PBEsol run on Cd1 O2 Zn1 in P4/mmm finished: average volume per atom = 11 Å3/atom
r2SCAN run on beta′-MoO3 in P21/c finished: lowest zone-center optical phonon frequency (negative if imaginary) = 40.61 cm-1, mean electronic dielectric constant ε∞ = 5.481, zero-frequency electronic refractive index (directional average) = 2.341; vs observed: MoO3 (Pnma): electronic permittivity 5.7, refractive index 2.3
r2SCAN+SOC run on Cu3 In1 Y2 in Cm finished: density of states N(E) averaged over approximately EF ± 0.2 eV = 0.549 states/eV per atom
LDA run on Al3 B2 P4 Sb1 in R3m, on the lattice of Al3B2As4Sb finished: density of states N(E) averaged over approximately EF ± 0.2 eV = 0.127 states/eV per atom
PET-MAD-S 1.6 (machine-learned potential) run on Al1 Ga2 In3 P6 in P3m1 finished: elastic constant C44 = 31.42 GPa, Poisson's ratio from the Hill-averaged bulk and shear moduli = 0.275, estimated Vickers hardness (empirical correlation) = 5.769 GPa, aggregate compressional wave velocity VP = 5.416 km/s, transverse acoustic velocity vT in polycrystalline form = 3.019 km/s, Debye temperature from elastic constants = 351.9 K
SevenNet-0 (machine-learned potential) run on ZrNb3C2N2 in P3m1 finished: elastic constant C44 = 67.44 GPa, Poisson's ratio from the Hill-averaged bulk and shear moduli = 0.318, aggregate compressional wave velocity VP = 7.151 km/s, transverse acoustic velocity vT in polycrystalline form = 3.698 km/s, Debye temperature from elastic constants = 540.4 K
vdW-DF3-opt2 run on BaNiF6 in R-3m finished: average volume per atom = 14 Å3/atom
HISS run on Mo1 Se4 W1 in Cm, at 2 GPa finished: calculated band gap = 1.4 eV; vs observed: Mo0.5W0.5Se2 (monolayer, P63/mmc): optical gap 1.63 eV (monolayer, 12 K, photoluminescence)
PET-OMAD-S (machine-learned potential) run on As1 Pb4 Sb3 Sr2 in Cm (remark: without LO-TO splitting) finished: highest-frequency Γ mode without LO–TO splitting = 145 cm-1
rSCAN run on Ag1 Au1 Ba2 in P3m1 finished: average volume per atom = 44 Å3/atom
MACE-MPA-0 (machine-learned potential) run on Ga3 In1 P3 Sb1 in R3m finished: heat of formation = -0.2 eV per atom
HISS run on H5 K2 Ti1 in P4/mmm (remark: doubtful: the run may have ended in a false, metastable or unconverged electronic or spin state) finished: calculated band gap = 0.0 eV
PBEsol run on In1 Mg2 Sr1 in F-43m (remark: doubtful) finished: density of states N(E) averaged over approximately EF ± 0.2 eV = 0.417 states/eV per atom, average electron speed at the Fermi level = 7.021 10⁵ m/s
PET-OMAD-S (machine-learned potential) run on Hg1 I4 Li2 in P-42m finished: elastic constant C44 = 7.33 GPa, Poisson's ratio from the Hill-averaged bulk and shear moduli = 0.324, aggregate compressional wave velocity VP = 1.880 km/s, transverse acoustic velocity vT in polycrystalline form = 0.960 km/s, Debye temperature from elastic constants = 97.75 K
HSE06 run on Ba2PdCuAl6 in R-3m finished: calculated band gap = 0.0 eV
SOGGA run on Al1 Ta2 in I4/mmm finished: lowest zone-center optical phonon frequency (negative if imaginary) = 149.0 cm-1